First-principles data

PBEsol predicts that Mn23 Si6 in Fm-3m, no. 225 (under 1.5 GPa) has a C44 of 120.3 GPa, a largest local magnetic moment (spin contribution) of 3.313 Bohr magnetons, a polycrystalline Poisson's ratio ν (Hill average) of 0.291, an isotropic aggregate V_P of 6.792 km/s, an isotropic aggregate V_S of 3.690 km/s and a θ_D from the mean sound velocity of 545.9 K.
PET-MAD-S 1.6 (machine-learned potential) gives Cu2 Si1 Te3 in Cm, no. 8 (ordered Cm structure) an isotropic aggregate V_S of 1.859 km/s and a θ_D from the mean sound velocity of 209.2 K.
PET-OMat-S (machine-learned potential) predicts that AgLiWO4 in I-4 has a polycrystalline shear modulus in the Voigt-Reuss-Hill approximation of 10.74 GPa, a VRH-averaged elastic modulus E of 29.19 GPa, a C11 of 42.40 GPa, a C12 of 24.10 GPa, a C13 of 33.99 GPa and a C33 of 55.14 GPa.
Measurements on C6H18AlCl3N2 (Pnma) find a = 9.645, b = 9.994, c = 12.918 Å (203 K, diffraction, on the paper's own axes). HSE06+D3 gives C₆H₁₈AlCl₃N₂ in Pnma, no. 62 (+1% axial strain in the [100] direction) a cell length a of 9.531 Å, a unit-cell edge length b of 9.844 Å, a c of 12.79 Å, a D_calc of 1.392 g/cm³, an average nearest-neighbor distance of 1.259 Å and a minimum first-shell coordination distance d_min of Al of 2.165 Å.
GW (G0W0 from r2SCAN) predicts that Mo1 O6 Sr3 in C2/m, no. 12 has a calculated energy gap of 3.92 eV.
r²SCAN predicts that Al2 In3 N2 Sb3 in R3m, no. 160 has a formation energy of 0.01 eV atom⁻¹.
LAK predicts that GeSi5 in P3m1 has a calculated minimum direct band gap of 1.517 eV.
HSE06 gives NbVO5 in P4/nmm a D_calc of 3.959 g/cm³, an average nearest-neighbor distance of 1.710 Å, a cell length a of 6.744 Å, a c of 4.129 Å and a mean V-site bond distance (CN = 4) of 1.696 Å.
PBEsol predicts that LaScAl2O6 in P-3m1 (+1.5% uniaxial strain along [11-20], other dimensions held) has a median energy of optical excitations of 8.603 eV, a strain energy of 1.626 meV/atom and a stress along the uniaxial loading direction (positive for tension) of 3.296 GPa.
HSE06 gives MgPd2Ag in Fm-3m a formation energy of -0.57 eV atom⁻¹.
HSE06+D3 predicts that Al2 I6 Sn1 in R3, no. 146 (cell parameters taken from Ga₂SnI₆) has a calculated energy gap of 2.76 eV.
PBEsol gives B3 In1 N1 P3 in Pm, no. 6 (under 6 GPa) a DOS within ~0.2 eV of E_F of 0.196 states/eV per atom.